First-principles data

CoSn (space group Pm-3m, No. 221) by SevenNet-0 (machine-learned potential) => VRH shear modulus G 7.84 GPa, Young's modulus (Voigt–Reuss–Hill average) 23.07 GPa, C11 149.3 GPa, C12 126.1 GPa, C44 6.00 GPa, νH 0.471
ordered Mg₀.₂₅Cd₀.₇₅O (space group Pmmm, No. 47), biaxial ε∥ = -1.5%, (001) plane by r2SCAN => calculated electronic band gap 0.36 eV
CdNi₂Br₆ (space group P-31m, No. 162) by rVV10 => heat of formation -0.80 eV/atom
BiF₃ (space group P6₃/mmc, No. 194) by PBEsol => onset energy of strong light absorption (abs. coeff. 10/μm) 5.238 eV, reflectance (589 nm) 12.30 %, refractive index at 589 nm 2.080, optical constant k at λ = 589 nm 0.000, refractive index at 193 nm 2.608, optical constant k at λ = 193 nm 1.474 [observed: BiF3 (phase not stated): refractive index = 1.74 (at 589 nm)]
MgBi₄O₈ (space group P-1, No. 2) by LDA => effective mass of electrons 0.63 m_0
Cs₂Li₂NiPdSe₄ (space group Pmm2, No. 25) by PBEsol => calculated Eg^dir 0.741 eV
MgCu₂SiS₄ (space group I-42m, No. 121) by N12 => elastic Debye temperature θD 385.5 K
Ru₂Ni (space group Cmcm, No. 63) by HSE06 => incompressibility 305 GPa
C₁₆H₁₂O₂Se₉ (space group P-1, No. 2), cell parameters taken from C₁₆H₁₂O₂S₉ by HSE06+D3(BJ) => calculated Eg^dir 1.734 eV, direction-averaged hole mass mh (harmonic mean) 1.752 m_0
TaCo6Ti5 (space group Cmmm) by PET-OMat-S (machine-learned potential) => mean atomic volume 13.5 Å³/atom
C₈H₄N₂ (space group P2₁/c, No. 14) by rVV10 => calculated Eg^dir 3.115 eV
RbIBr₆ (space group R-3m, No. 166) by LAK (remark: doubtful: it relaxed to a cell whose proportions differ from the given one's by over 8%) => mean atomic volume 38.8 Å³/atom
MnTe (space group P6₃/mmc, No. 194) by SevenNet-l3i5 (machine-learned potential) (remark: not the ground state) => heat of formation -0.13 eV/atom [observed: formation enthalpy = -109 kJ/mol (at 298 K, from electromotive forces at 300–450 K)]
PdNiIn₂Bi (space group P3m1, No. 156), biaxial ε∥ = +0.75%, (10-10) plane by vdW-DF3-opt1 => density of states N(E) averaged over approximately EF ± 0.2 eV 0.511 states/eV per atom
S (space group P41212), at 4 GPa by HSE06+D3(BJ) => enthalpy difference with respect to the P42/mnm structure 35.21 meV atom⁻¹
TiW₂Ga₃ (space group Cmmm, No. 65) by r2SCAN => heat of formation -0.02 eV/atom
Cu2C2N2SeO (space group P3m1) by r2SCAN => reflectance (589 nm) 14.43 %, refractive index at 589 nm 2.224, optical constant k at λ = 589 nm 0.040, refractive index at 193 nm 1.532, optical constant k at λ = 193 nm 0.722
CaIr₂Al₇ (space group I4/mmm, No. 139) by r2SCAN+rVV10+SOC => heat of formation -0.55 eV/atom
Co₂Cu₂In₂BiSb (space group P1, No. 1), P1 ordering, 50% unlike pairs by HSE06 (remark: doubtful: it includes the strain energy of another functional's geometry) => heat of formation 0.24 eV/atom
LaPdZn (space group Pnma, No. 62), -1% uniaxial strain parallel to [001] by PBEsol => mean atomic volume 20.7 Å³/atom
Ca₂Pd₄AgSb₃ (space group P-4m2, No. 115) by r2SCAN => mean atomic volume 21.9 Å³/atom
1T-WS₂ (space group P-3m1, No. 164) by LDA => density of states N(E) averaged over approximately EF ± 0.2 eV 0.415 states/eV per atom, average Fermi velocity 4.344 10⁵ m/s
Rb₃ClBr₂ (space group P-3m1, No. 164), cell parameters taken from Cs₃ClBr₂ by SOGGA11-X => calculated electronic band gap 6.34 eV
Mg4ZnHgAs4 (space group P3m1), -4.5% uniaxial strain along [0001], other dimensions held by HSE06 => mean NN distance 2.650 Å, shortest center-to-vertex distance in the Mg coordination polyhedron 2.566 Å, maximum distance from Mg to its first-shell neighbors 2.974 Å